Calculated properties

When a P substitutional on S (P_S) (next to 6 Mg) in PbMgSSe in P-6m2, no. 187 (1 in every 8 substituted) is calculated with PBEsol (remark: doubtful), the substitution energy is 2.54 eV.

When the (001) face of InRuO4 in P2/c, no. 13 (d_slab = 7.8 Å) is calculated with HSE06 (remark: not the ground state), the electron affinity is 4.91 eV.

We ran PBEsol on the (010) face of CrNbTe5 in P21/m, no. 11 (d_slab = 9.3 Å) and found that its work function is 4.87 eV.

We ran PBEsol on K3LiIrO4 in C2/c and found that its largest spin moment on one atom is 1.294 μB.

We ran HISS on the (100) surface of Zr4NiCu in I422 (9.8 Å film) (remark: doubtful: it includes the strain energy of another functional's geometry) and found that its surface energy is 1.91 J/m².

When a Ta substitutional on W (Ta_W) (site 1 of 2) in WSr3O6 in R-3, no. 148 (1 in every 4 substituted) is calculated with BLYP, the substitution energy is -0.28 eV.

We ran HSE06 on the (11-20) face of CoLa2Si in R3m, no. 160 (d_slab = 10.1 Å) (remark: doubtful: it includes the strain energy of another functional's geometry) and found that its surface energy is 0.93 J/m².

When a Si substitutional on B (Si_B) in InCaB2O6 in R-3, no. 148 (1 in every 8 substituted) is calculated with PET-OMat-S (machine-learned potential), the substitution energy is -1.39 eV.

When an As substitutional on Ge (As_Ge) in Au2CaGe2 in I4/mmm, no. 139 (1 in every 10 substituted) is calculated with PBEsol, the substitution energy is 0.08 eV.

When Al4P3As in I-42m, no. 121 is calculated with HSE06, the calculated widest gap near the Fermi level is 2.099 eV and the calculated gap between filled and empty levels is 2.099 eV.

When a Bi substitutional on Se (Bi_Se) (site 4 of 5) in In2Se5 in P1, no. 1 (1 in every 20 substituted) is calculated with rVV10, the substitution energy is 0.57 eV.

When 3R-MoS2 is calculated with r2SCAN+rVV10, the hole mass (harmonic mean over directions) is 0.727 m_e. Experiment gives MoS2 (2H, P63/mmc) a hole mass of 0.8 m_e (in the basal plane, 20 K, ARPES).

We ran HSE06 on an Au substitutional on Cu (Au_Cu) in Al7Cu in P4/mmm, no. 123 (1 in every 4 substituted) (remark: doubtful: it includes the strain energy of another functional's geometry) and found that its substitution energy is -0.35 eV.

We ran MS-PBEl on the (11-20) surface of SrGa2Si2 in P-3m1 (4.2 Å film) and found that its electron affinity is 3.23 eV.

When a neutral vacancy on the Pd sublattice (V_Pd) (site 2 of 5) in AlPd14Hf in P4/mmm, no. 123 (relative to the pure elements, supercell of 32 atoms) is calculated with r2SCAN+SOC, the defect formation energy is 1.15 eV.

We ran HSE06 on a thin film exposing the (001) face of PbLiCsSe2 (ca. 10 Å thick, in the ordered crystal's own setting) and found that its electron affinity is 1.96 eV.

We ran HSEsol on Ga2In3P5 in Imm2, no. 44 and found that its calculated band gap is 1.60 eV.

We ran r2SCAN on the (001) surface of YScPd in Pnma (4.2 Å film) and found that its work function is 2.56 eV.

We ran r2SCAN on a neutral vacancy on the Sn sublattice (V_Sn) in Sn4Rh in C2/m, no. 12 (30-atom supercell) and found that its density of states within about 0.4 eV of the Fermi level is 0.434 states/eV per atom.

When a Cl substitutional on O (Cl_O) (site 3 of 6) in Zn2Sn3CdO6 in Pm, no. 6 (1 in every 12 substituted) is calculated with r2SCAN+D3(BJ) (remark: doubtful: a label or description may not fit the structure that was computed), the mean distance from the doped site to its 4 nearest neighbours is 2.734 Å.

We ran TM on a neutral Ta vacancy (14-fold site) in Ta8Cr in I4/mmm (27-atom cell, Ta-rich) (remark: doubtful: it includes the strain energy of another functional's geometry) and found that its defect formation energy is 4.12 eV.

When a (10-10) film of Mg2Eu (about 11 Å thick) is calculated with HSE06, the density of states within about 0.2 eV of the Fermi level is 0.614 states/eV per atom, the spin polarisation near the Fermi level is 11.63 % and the largest spin moment on one atom is 7.193 μB.

We ran r2SCAN on the (010) face of CuPt5 in Cmmm, no. 65 (d_slab = 17.4 Å) and found that its surface energy is 1.93 J/m².

We ran mBEEF on a Fe substitutional on Sb (Fe_Sb) in tetradymite-type Sb2SeTe2 in R-3m, no. 166 (1 in every 14 substituted) (remark: doubtful: it includes the strain energy of another functional's geometry) and found that its substitution energy is 0.47 eV.

When Sn4Sb3AsS2Te8 in Cm, no. 8 is calculated with LDA (remark: doubtful: it includes the strain energy of another functional's geometry), the energy of mixing from Sn2Sb2STe4 and Sn2As2STe4 in the P-3m1 structure is 2.855 meV/atom.

When a Ge substitutional on Ga (Ge_Ga) in chalcopyrite GaAgTe2 (1 in every 8 substituted) is calculated with PET-OMAD-S+D3(BJ) (machine-learned potential), the substitution energy is 1.17 eV.

When the (0001) face of Ir3Cr in P63/mmc, no. 194 (d_slab = 8.5 Å) is calculated with PBEsol, the surface energy is 2.89 J/m².

We ran r2SCAN+rVV10 on a C substitutional on O (C_O) (site 1 of 4) in Nb7BaO9 in P4/mmm, no. 123 (1 in every 18 substituted) and found that its density of states within about 0.4 eV of the Fermi level is 0.277 states/eV per atom.

When the (100) face of AlAgMg2S4 in I-42m, no. 121 (d_slab = 14.2 Å) is calculated with r2SCAN+rVV10, the calculated band gap is 1.98 eV.

We ran rev-vdW-DF2 on a Br substitutional on Te (Br_Te) (site 2 of 2) in PdTe2 in Pnma, no. 62 (1 in every 16 substituted) and found that its density of states within about 0.4 eV of the Fermi level is 0.493 states/eV per atom.

When a neutral Cu vacancy (next to 4 Au and 8 Cu) in AuCu4 in Immm (35-atom cell) is calculated with r2SCAN, the density of states within about 0.4 eV of the Fermi level is 0.286 states/eV per atom.

When a Si substitutional on Sn (Si_Sn) in stannite SnCdCu2S4 in I-42m, no. 121 (1 in every 4 substituted) is calculated with PBEsol, the substitution energy is -0.73 eV.